Formula & Space group & Method & Remark & Calculated band gap [eV] & expt. \\
\hline
Pt2IrMg4 & R-3m, no. 166 & r2SCAN meta-GGA & - & 0.00 & - \\
CsCO2N4 & P-1, no. 2 & HSE06 hybrid DFT & - & 2.67 & - \\
PuAgRbCl5 & C2/c, no. 15 & HSE06 hybrid DFT & - & 3.50 & - \\
FeP4O12 & Pnma, no. 62 & r2SCAN+U & - & 1.29 & - \\
ZrAc2P2N6 & R-3m, no. 166 & HSE06 hybrid DFT & - & 2.69 & - \\
K2RbGeF8 & P2/m, no. 10 & r2SCAN meta-GGA & - & 2.61 & - \\
AgEuSb & P6_3/mmc, no. 194 & HSE06 hybrid DFT & - & 0.00 & - \\
Tm2O2S & P-3m1, no. 164 & HSE06 hybrid DFT & 4f levels left out & 4.18 & - \\
tysonite-type BiF3 & - & GW (G₀W₀@r2SCAN) & - & 7.95 & - \\
V2HfMnO6 & P1, no. 1 & HSE06 hybrid DFT & - & 2.52 & - \\
V2MnBaLi2O8 & P-3, no. 147 & HSE06 hybrid DFT & - & 3.73 & - \\
KNaPaCl6 & P-31c & HSE06 hybrid DFT & - & 3.48 & - \\
SbAs & R-3m, no. 166 & HSE06 hybrid DFT & - & 0.00 & SbAs (R3m): band gap = 0 eV (metallic, no gap) \\
Ba2Cu2ThSe5 & C2/m & HSE06 hybrid DFT & - & 1.37 & - \\
PaPb2AgS5 & Cmc2_1, no. 36 & HSE06 hybrid DFT & - & 1.98 & - \\
Al9Pd3Ca2 & Cmcm, no. 63 & r2SCAN meta-GGA & - & 0.00 & - \\
Ac2TlNaTe4 & P2/m, no. 10 & HSE06 hybrid DFT & - & 1.75 & - \\
VTl4F7 & C2/m, no. 12 & HSE06 hybrid DFT & - & 3.52 & - \\
Cu2NiBr8 & P-1 & HSE06 hybrid DFT & - & 1.56 & - \\
CmH2Cl & P-3m1 & HSE06 hybrid DFT & - & 2.63 & - \\
ZnCu4Y2Si3 & P-4m2, no. 115 & HSE06 hybrid DFT & - & 0.00 & - \\
PdHgKF6 & C2, no. 5 & HSE06 hybrid DFT & - & 3.07 & - \\
CoSbO4 & Cmmm & HSE06 hybrid DFT & - & 2.29 & - \\
Al2Se3 & I41md & HSE06 hybrid DFT & - & 3.44 & Al2Se3 (wurtzite, P63mc): band gap = 3.1 eV (298 K) \\